Q: What does r2SCAN give for Co₃Ni₂AgIn₂ (space group R3m, No. 160)?
A: The density is 9.230 g/cm³, the mean distance to the nearest neighbour is 2.546 Å, the lattice constant a is 4.292 Å, the lattice constant c is 21.37 Å and the mean distance from the Co site to its 8 nearest neighbours is 2.622 Å.

Task: estimate the PBEsol+DMFT result for CoIrAl₂ (space group I4/mmm, No. 139).
Answer: largest lasting moment of a d shell in the paramagnet 0.236 μB, largest instantaneous moment of a d shell 1.357 μB and mass enhancement of the quasiparticles 1.420

Task: estimate the PBEsol result for Au₃AsSSe₃ (space group Cm, No. 8).
Answer: density 8.020 g/cm³, mean distance to the nearest neighbour 2.435 Å, lattice constant a 8.174 Å, lattice constant b 8.231 Å, lattice constant c 7.025 Å and β of the conventional cell 125.0 °

Q: What does MACE-MPA-0 (machine-learned potential) give for PbHOBr (space group P63mc)?
A: The energy of formation is -1.2 eV/atom.

Q: What does evGW0@r2SCAN give for ScAlTe₃ (space group Cmc2₁, No. 36)?
A: The calculated band gap is 2.0 eV.

Q: What does evGW@r2SCAN give for RbBrCl2 (space group R-3m) (+1% biaxial strain in the (0001) plane)?
A: The calculated smallest direct gap is 6.562 eV.

Q: What does r2SCAN give for Mg₂VO₃ (space group P-3m1, No. 164) (remark: doubtful: a missing or small moment may come from starting with too little spin, or none)?
A: The density of states within about 0.2 eV of the Fermi level is 0.286 states/eV per atom.

Task: estimate the PBEsol result for MoWCoAl6 (space group P2).
Answer: energy of formation -0.2 eV/atom

Task: estimate the HSE06 result for Cu₃CS₄ (space group I-42m, No. 121) (-1% uniaxial strain along [001]).
Answer: energy relative to the unstrained cell 0.284 meV/atom and uniaxial stress, positive in tension -0.690 GPa

Task: estimate the LDA result for Hf₂Ge (space group I4/mcm, No. 140).
Answer: density of states within about 0.2 eV of the Fermi level 0.401 states/eV per atom

Q: What does r2SCAN give for Ba₃PbS₄ (space group P4/mmm, No. 123)?
A: The hole mass (harmonic mean over directions) is 0.352 m_e.

Q: What does HSE06 give for NbAg₃ (space group Fm-3m, No. 225)?
A: The density of states within about 0.2 eV of the Fermi level is 0.299 states/eV per atom and the mean Fermi velocity is 5.235 10⁵ m/s.

Q: What does TPSS give for HfS₂ (hafnium disulfide) (space group Pca2₁, No. 29)?
A: The mean electron mass is 0.92 m_e.

Q: What does B1WC give for Be₂Zn₂STe₃ (space group Pmm2, No. 25) (at 1 GPa)?
A: The calculated smallest direct gap is 2.363 eV and the median energy of the optical transitions is 5.988 eV.

Task: estimate the r2SCAN result for Ga₃Se₃S (space group R-3m, No. 166).
Answer: energy of formation -0.5 eV/atom

Q: What does LAK give for LuSiO (space group R-3m, No. 166) (+3.38% shear strain between [11-20] and [1-100])?
A: The calculated band gap is 0.9 eV.

Task: estimate the r2SCAN result for Cu₂InAlSSe₃ (space group P1, No. 1).
Answer: energy of formation -0.7 eV/atom

Q: What does PET-OMat-S (machine-learned potential) give for Ag₂MnGeSe₄ (space group I-42m, No. 121)?
A: The lowest optical phonon at the zone centre (negative if imaginary) is 39.81 cm⁻¹.

Task: estimate the PBEsol result for CsTaCl₆ (cesium hexachlorotantalate) (space group F-43m, No. 216) (remark: doubtful).
Answer: mean electron mass 1.83 m_e

In the lab, CO2 (alpha-CO2 (cubic), Pa-3) shows a highest zone-centre phonon of 2344 cm⁻¹ (film, 65 K, infrared transmission spectroscopy).
Q: What does SevenNet-l3i5+D3(BJ) (machine-learned potential) give for carbon dioxide-I (remark: without LO-TO splitting)?
A: The top optical phonon is 2353 cm-1.

As measured, unstrained Ru2Ge3 (tetragonal (high-temperature), P-4c2) has a band gap of 0.34 eV (high-temperature phase, from resistivity, resistivity vs temperature).
Task: estimate the BLYP result for Ru2Ge3 (space group R-3c) (+0.5% biaxial strain in the (10-10) plane) (remark: doubtful: the gap is so narrow that the bands may be crossed or inverted).
Answer: calculated band gap 0.1 eV

Q: What does HSE06+D3 give for hcp Ar (space group P63/mmc) (remark: doubtful)?
A: The hole mass (harmonic mean over directions) is 3.729 m_e.

Q: What does AM05+SOC give for VNi₇ (space group Fm-3m, No. 225) (+3% biaxial strain in the (001) plane)?
A: The density of states within about 0.2 eV of the Fermi level is 1.306 states/eV per atom, the largest spin moment on one atom is 0.520 μB and the largest orbital moment on one atom, in size is 0.066 μB.

Q: What does HSE06 give for LiNbO3-type zinc metagermanate (space group R3c, No. 161)?
A: The onset of strong absorption (10 per μm) is 5.009 eV, the reflectance at 589 nm is 10.59 %, the refractive index at 589 nm is 1.965, the extinction coefficient at 589 nm is 0.000, the refractive index at 193 nm is 2.193 and the extinction coefficient at 193 nm is 0.295.

Task: estimate the r2SCAN result for AlBP₂ (space group R3m, No. 160).
Answer: shear modulus (Hill average) 74.68 GPa, Young's modulus (Hill average) 183.3 GPa, elastic constant C11 208.4 GPa, elastic constant C12 49.80 GPa and elastic constant C13 52.58 GPa

In the lab, SiO2 (amorphous) shows an electron mass of 0.5 m_e (film, tunnelling effective mass, thermally grown thin oxide, Fowler-Nordheim tunnelling).
Q: What does r2SCAN give for SiO₂ (silica) (space group Ama2, No. 40) (at 12 GPa)?
A: The mean electron mass is 0.49 m_e.

Q: What does rev-vdW-DF2 give for Al3B3N4As2 (space group P3m1) (-1.5% biaxial strain in the (0001) plane, other dimensions held)?
A: The density of states within about 0.4 eV of the Fermi level is 0.099 states/eV per atom, the energy relative to the unstrained cell is 5.592 meV/atom and the mean in-plane stress, positive in tension is -5.370 GPa.

Task: estimate the MACE-MPA-0 (machine-learned potential) result for MnOs6Ga (space group P-6m2).
Answer: lowest optical phonon at the zone centre (negative if imaginary) 70.91 cm⁻¹

Task: estimate the r2SCAN result for InGaAs₂ (space group P3m1, No. 156).
Answer: energy of formation -0.4 eV/atom

Q: What does PET-OMat-S (machine-learned potential) give for VB₄ (space group Immm, No. 71) (remark: without LO-TO splitting)?
A: The top optical phonon is 871 cm-1.

Task: estimate the PBEsol result for W₂Nb₂C₃ (space group C2/m, No. 12) (on the lattice of Ta2Nb2C3).
Answer: density of states within about 0.2 eV of the Fermi level 0.416 states/eV per atom

Task: estimate the PET-MAD-S 1.6 (machine-learned potential) result for Ag₂CdSiS₂Se₂ (space group C2, No. 5) (+0.8% biaxial strain in the (001) plane).
Answer: volume 24 Å³/atom